First-principles data

Q: What does PBEsol give for a (11-20)-oriented Sc2Ni2SnTe surface (#160) (8.6 Å thick)?
A: The ionization potential is 3.87 eV.

Q: What does LDA give for an atomically thin sheet of diarsenic triselenide (As2Se3) (#166) (2L)?
A: The ionization potential is 5.12 eV.

Task: estimate the SCAN result for an atomically thin sheet of MoW2S6 (#8) (1-layer).
Answer: ionization potential 6.02 eV

Q: What does r2SCAN+D3(BJ) give for a neutral Mo-on-W antisite in a sheet of WMo2S6 (36 atoms per supercell)?
A: The ionization potential is 6.09 eV.

Task: estimate the PBE+D3(BJ) result for a sheet of BiSbSTe2 (R3m) (2 layers) (remark: doubtful).
Answer: ionization potential 4.47 eV

Task: estimate the vdW-DF-C09 result for a sheet of In2SeS (P3m1) (4 layers) (remark: doubtful).
Answer: ionization potential 5.51 eV

Task: estimate the HSE03 result for the (11-20) surface of Cd2HgZn2S5 (R3m) (8.0 Å film).
Answer: ionization potential 6.50 eV

Q: What does HSE06 give for an atomically thin sheet of ordered W0.5Mo0.5S2 (#51) (1-layer)?
A: The ionization potential is 6.21 eV.

Task: estimate the LDA result for a (010)-oriented AlBNP surface (#8) (6.1 Å thick).
Answer: ionization potential 5.07 eV

Task: estimate the r2SCAN result for a (100)-oriented tetragonal lanthanum oxide chloride surface (4.1 Å thick).
Answer: ionization potential 7.21 eV

Task: estimate the rSCAN result for a (10-10)-oriented ordered ScIn0.5Ga0.5O3 surface (#164) (8.7 Å thick).
Answer: ionization potential 6.21 eV

Q: What does revPBE+D3(BJ) give for a (11-20)-oriented ordered AlP0.5As0.5 surface (#160) (9.9 Å thick)?
A: The ionization potential is 5.38 eV.

Task: estimate the LDA result for a (10-10) slab of dialuminum trisulfide (Al2S3) (#167) (5.2 Å thick).
Answer: ionization potential 6.49 eV

Q: What does PBEsol+D3(BJ) give for an atomically thin sheet of Bi3SbTe6 (#6) (1-layer)?
A: The ionization potential is 5.25 eV.

Q: What does PBE+D3(BJ) give for a (100)-oriented rutile germanium(IV) oxide surface (4.5 Å thick)?
A: The ionization potential is 8.57 eV.

Q: What does PBEsol give for a (010)-oriented Mg5ZnO6 surface (#65) (6.3 Å thick)?
A: The ionization potential is 4.41 eV.

Q: What does HSE06@PBE give for an atomically thin sheet of zinc tungsten oxide (ZnWO4) (#15) (1-layer)?
A: The ionization potential is 8.98 eV.

Q: What does r2SCAN0 give for a (110)-oriented cubic aluminum monophosphide surface (11.6 Å thick)?
A: The ionization potential is 6.80 eV.

Q: What does LDA give for an atomically thin sheet of ZrSn3S8 (#10) (1-layer)?
A: The ionization potential is 6.60 eV.

Q: What does r2SCAN give for a (111) slab of diamond (carbon) (4.1 Å film with H-terminated surfaces)?
A: The ionization potential is 4.14 eV.

Q: What does HSEsol give for an atomically thin sheet of ordered CrOBr0.25Cl0.75 (remark: doubtful)?
A: The ionization potential is 7.24 eV.

Q: What does PBEsol give for a (11-20)-oriented Ga3AsSb2 surface (#156) (8.5 Å thick)?
A: The ionization potential is 4.66 eV.

Task: estimate the LAK result for a (110)-oriented zinc-blende ZnS surface (3.9 Å thick).
Answer: ionization potential 6.40 eV
Experimentally, it has an ionisation energy of 7.5 eV ((110) face, photoemission).

Q: What does LDA give for an atomically thin sheet of SnPtS2Se2 (#6) (1-layer) (remark: doubtful)?
A: The ionization potential is 5.55 eV.

Q: What does PBEsol give for an atomically thin sheet of ordered MoSe0.5S0.5Te (remark: doubtful)?
A: The ionization potential is 5.73 eV.

Task: estimate the PW91 result for a (001)-oriented scheelite-type barium tungsten oxide surface (#88) (6.5 Å thick).
Answer: ionization potential 6.90 eV

Task: estimate the PBEsol result for a (11-20)-oriented rhombohedral germanium(II) telluride surface (12.5 Å thick).
Answer: ionization potential 4.68 eV

Q: What does r2SCAN give for a (001)-oriented scandium orthoaluminate perovskite surface (9.9 Å thick)?
A: The ionization potential is 6.63 eV.

Task: estimate the PBEsol result for the (110) surface of chalcopyrite CuInSe2 (I-42d) (6.1 Å film).
Answer: ionization potential 5.16 eV
Experimentally, CuInSe2 (I-42d) has an ionisation energy of 5.65 eV (single crystal, (011) face, photoelectron spectroscopy).

Task: estimate the PBEsol result for a (11-20)-oriented ordered CdS0.2Se0.4Te0.4 surface (#160) (4.5 Å thick).
Answer: ionization potential 5.72 eV

Task: estimate the r2SCAN result for a (100)-oriented Si2CGe surface (#31) (6.8 Å thick).
Answer: ionization potential 5.05 eV

Task: estimate the PBEsol result for a (001)-oriented SnGe2 surface (#12) (5.4 Å film with H-terminated surfaces).
Answer: ionization potential 4.81 eV